Computed values

| Crystal | Symmetry | System | Functional | Remark | Result | experimental value |
|---|---|---|---|---|---|---|
| rock-salt VN | Fm-3m, cubic | - | BEEF-vdW | - | formation enthalpy -0.89 eV per atom | formation enthalpy -218 kJ/mol (face centred cubic) |
| K3SbS4 | Cmc21 | - | vdW-DF3-opt2 | without LO-TO splitting | highest optical phonon frequency at Γ 357 cm-1 | highest zone-centre phonon 390 cm⁻¹ (powder, Raman) |
| Mn2Mo3O8 | P63mc | - | r²SCAN+rVV10 | - | cell length a 5.769 Å; lattice parameter c 10.173 Å | a = 5.798, c = 10.271 Å (single crystal, 300 K, single-crystal X-ray diffraction) |
| kyawthuite (BiSbO4) | C2/c | - | MS2 | - | theoretical Eg 3.05 eV | - |
| PbO | P4/nmm, tetragonal | - | r²SCAN+D4 | - | formation enthalpy -1.27 eV per atom | formation enthalpy -219 kJ/mol (α, tetragonal) |
| CeWO4Cl | Pc | - | r²SCAN+rVV10 | - | Ce spin moment 0.94 μ_B | - |
| haydeeite (Cu3MgO6H6Cl2) | - | - | LAK | - | Cu spin moment 0.73 μ_B | - |
| Tl2S | R3 | - | LDA | - | cell volume per atom 26.6 Å³/atom | volume 28.71 Å³/atom (diffraction) |
| Bi2Sr2O5 | Pnma, orthorhombic | - | HSE06 | - | formation enthalpy -1.95 eV per atom | - |
| wurtzite BeO | P63mc, hexagonal | - | rVV10 | - | c33 468 GPa; c44 137 GPa; c66 158 GPa | C33 491.6 GPa (wurtzite, 298 K, ultrasonic), C44 153 GPa (bromellite), C66 167 GPa (from X-ray data) |
| ZnTe | F-43m, cubic | using the r2SCAN-rVV10 relaxed structure | r²SCAN+rVV10 with independent particles and G0W0's gap, where absorption reaches 1 per μm | - | theoretical opt. band gap 2.67 eV | band gap 2.26 eV (298 K) |
| palmierite-type V2Ba3O8 | - | - | BEEF-vdW | - | formation enthalpy -2.96 eV per atom | - |
| CsCl-type OsTi | - | - | r²SCAN+rVV10 | - | cell length a 3.073 Å | a = 3.077 Å (B2) |
| Cs2W3O12Te | P63, hexagonal | - | BEEF-vdW | - | cell length a 7.434 Å; lattice parameter c 13.055 Å | a = 7.328, c = 12.408 Å (296 K, diffraction) |
| PbCl2-type ThS2 | Pnma, orthorhombic | - | PET-OMATPES (a learned potential that was trained on r²SCAN), at its own relaxed structure and not DFT's | - | formation enthalpy -2.29 eV per atom | formation enthalpy -149.3 kcal/mol (298 K, emf) |
| AlSmO3 perovskite | - | - | LAK | - | cell volume per atom 10.7 Å³/atom | volume 10.46 Å³/atom (diffraction) |
| green phase CuTm2BaO5 | - | - | revPBE | of the electrons alone, at long wavelengths | RI 2.49; refractive index anisotropy (Δn) 0.510 | - |
| K3NaSn3Se8 | P4/nbm | - | vdW-DF2 | - | cell length a 8.432 Å; lattice parameter c 14.187 Å | - |
| rhombohedral PbCs4Br6 | - | - | HSE06+D3 | - | theoretical Eg 4.70 eV | optical gap 3.6 eV (powder, 295 K, diffuse reflectance) |
| triclinic Mo2Ag2O7 | - | - | r²SCAN+rVV10 | - | theoretical minimum vertical gap between the valence and conduction bands 2.02 eV | smallest direct gap 2.71 eV (diffuse reflectance) |
| alpha-Ta2C | P-3m1 | - | B3LYP | - | formation enthalpy -0.68 eV per atom | formation enthalpy -210 kJ/mol (298.15 K) |
| rutile TiO2 | P42/mnm | - | PBE | - | formation enthalpy -3.02 eV per atom | formation enthalpy -218 kcal/mol (rutile) |
| cubic V3Si | - | - | r²SCANh | - | net magnetization 0.24 μ_B/atom | - |
| MoPt2-type Pt2V | - | - | r²SCAN+D4 | - | V spin moment 1.06 μ_B | - |
| NbI5 | P-1 | - | revPBE+D3 | - | cell length a 6.872 Å; lattice parameter b 7.462 Å; lattice parameter c 10.146 Å; unit-cell parameter α 108.91 °; lattice angle β 90.72 °; unit-cell parameter γ 116.46 ° | a = 7.591, b = 10.322, c = 6.977 Å (X-ray diffraction, on the paper's own axes) |
| Mn3Ta2O8 | I41/a | - | HSE06 | - | Mn spin moment 4.28 μ_B | - |
| CuSO4 | Pnma | - | vdW-DF3-opt2 | - | Cu spin moment 0.56 μ_B | ordered moment 1 μB (for Cu, roughly, by neutron diffraction) |
| B1 KF | - | - | BEEF-vdW | - | cell length a 5.493 Å | a = 5.34 Å (298 K, x-ray diffraction) |
| BaAg2SnS4 | I222 | on the r2SCAN structure | HLE17 | - | theoretical Eg 1.17 eV | band gap 1.77 eV (powder, UV-Vis-NIR diffuse reflectance) |
| RbTbSe2 | R-3m | - | PBE+D3 | - | formation enthalpy -1.77 eV per atom | - |
| orthorhombic CrAs | - | - | B3LYP | - | bulk elastic modulus 91 GPa | - |
| hexagonal LaBr3 | P63/m, hexagonal | - | r²SCAN | - | formation enthalpy -2.30 eV per atom | formation enthalpy -2.343 eV/atom (298.15 K, quoted from Cordfunke and Konings' critical assessment) |